DFT results

We ran r2SCAN meta-GGA on Pt4Cu3Sn in I4/mmm and found that its DOS near EF (about ±0.2 eV) is 0.322 states/eV per atom.
We ran r2SCAN meta-GGA on Zn2Cd2SeTe3 in Amm2 and found that its enthalpy of formation is -0.59 eV atom⁻¹.
When Na2MnTeO6 in R3 (spins alternating (10-11) planes) is calculated with HSE06 hybrid DFT, the largest atomic spin magnetic moment is 2.957 μB.
We ran HSE06@PBE on Al5GaAs6 in Pmm2 (+2.4% biaxial strain parallel to (001)) and found that its calculated band gap is 1.79 eV.
When Ga2In2B4AsP7 in P1 (P1 atomic arrangement with 32% mixed pairs) is calculated with r2SCAN meta-GGA (remark: doubtful: a label or description may not fit the structure that was computed), the enthalpy of formation is -0.20 eV atom⁻¹.
We ran r2SCAN+SOC on Cd4Sb2S in I4/mmm and found that its DOS near EF (about ±0.2 eV) is 0.325 states/eV per atom.
When MnNiSi in P63/mmc (at 3 GPa) is calculated with HSE06 hybrid DFT, the calculated band gap is 0.00 eV.
When BAl3P4 in Amm2 is calculated with HSE06 hybrid DFT, the calculated minimum direct band gap is 1.796 eV and the harmonic average of the effective mass of holes over crystal directions is 0.337 m0.
When Fe8Zr2SiGe3 in Amm2 (spin-unpolarized) is calculated with HISS, the DOS near EF (about ±0.4 eV) is 0.372 states/eV per atom and the ΔE relative to the FM-initialized calculation is 1966 meV per Fe atom.
When Sn4AgAu15 in P4/mmm (lattice fixed to that of Pd15AgSn4) is calculated with HSE06 hybrid DFT, the DOS near EF (about ±0.4 eV) is 0.262 states/eV per atom.
We ran HSE06 hybrid DFT on Cd2SiGeO6 in R-3 (R-3 order with 0% unlike pairs) and found that its enthalpy of formation is -1.79 eV atom⁻¹.
We ran HSE06+D3 on Sn2H6Cl5SeTa in Cmc21 and found that its mass density is 3.221 g/cm^3, its average nearest-neighbor distance is 2.004 Å, its lattice parameter along the a axis is 8.986 Å, its unit cell dimension b is 14.03 Å, its c is 11.13 Å and its Sn-site bond length averaged over the 3 nearest neighbours is 1.692 Å.
Experimentally, Ar (solid, Fm-3m) has a shear modulus of 1 GPa (76.8 K, Hill average of single-crystal elastic constants) and a Young's modulus of 2.6 GPa (76.8 K, Hill average of single-crystal elastic constants). When hcp Ar in P63/mmc is calculated with PET-MAD-S 1.6+D3(BJ) (machine-learned potential), the G_Hill is 1.02 GPa, the VRH Young's modulus is 2.79 GPa, the elastic tensor component C11 is 4.30 GPa, the elastic tensor component C12 is 2.95 GPa, the elastic tensor component C13 is 2.61 GPa and the elastic tensor component C33 is 6.25 GPa.
We ran HSE06 hybrid DFT on Cu6Pb in R-3m and found that its atomic volume is 14.1 Å³ per atom.
When PdS2 in Pnnm (+1.2% biaxial strain parallel to (100)) is calculated with PBEsol+DMFT, the largest lasting magnetic moment of any d shell in the paramagnetic regime is 0.113 μB, the maximum equal-time d-shell moment is 0.910 μB and the quasiparticle mass enhancement 1/Z is 1.151.
When C6H6N4O2 in P-1 is calculated with HISS (remark: doubtful), the CBM effective mass is 2.80 m0.
When Al2Sc3N5 in I-4m2 (lattice fixed to that of Sc3Ga2N5) is calculated with r2SCAN meta-GGA, the CBM effective mass is 0.91 m0.
We ran r2SCAN+rVV10 on RuO4 in C2/c (-1% biaxial strain parallel to (001)) and found that its atomic volume is 14.0 Å³ per atom.
When SnRh in C2/m is calculated with DFT-LDA (remark: doubtful: it includes the strain energy of another functional's geometry), the enthalpy of formation is -0.42 eV atom⁻¹.
As measured, TiIrGe (Pnma) has a Debye temperature of 399 K (polycrystal, calorimetric, T^3 term of low-temperature specific heat). We ran MACE-MPA-0 (machine-learned potential) on TiIrGe in Pnma and found that its G_Hill is 53.83 GPa, its VRH Young's modulus is 147.4 GPa, its isotropic Poisson ratio (VRH) is 0.369, its aggregate compressional wave velocity VP is 4.814 km s⁻¹, its polycrystalline shear wave velocity is 2.195 km s⁻¹ and its elastic-constant Debye temperature TD is 295.5 K.
Measurements on BiAuCa (F-43m) find a volume of 26.80 Å³/atom (diffraction). We ran MS-PBEl on BiAuCa in P63mc and found that its atomic volume is 26.3 Å³ per atom.
We ran DFT-LDA on Ir7Cr in Fm-3m (+3% biaxial strain in (111), no Poisson relaxation) and found that its DOS near EF (about ±0.2 eV) is 0.958 states/eV per atom, its spin polarization near the Fermi level is 11.57 %, its largest atomic spin magnetic moment is 1.714 μB, its MAE density (easy axis if positive) is 0.208 MJ/m³, its orbital contribution to the magnetic moment of the most magnetic element is 0.075 μB and its E_strain is 65.73 meV per atom.
We ran optB88-vdW on C6H8N2O2 in P21/c (+2.4% biaxial strain in the (001) plane) (remark: doubtful: the cell may not be fully relaxed) and found that its CBM effective mass is 2.92 m0.
When ZrCaO3 in R-3c is calculated with rigid-ion Morse (force field), the elastic tensor component C11 is 336.4 GPa, the elastic tensor component C12 is 156.0 GPa, the elastic tensor component C13 is 123.4 GPa, the elastic tensor component C33 is 234.6 GPa and the elastic tensor component C44 is -185.9 GPa.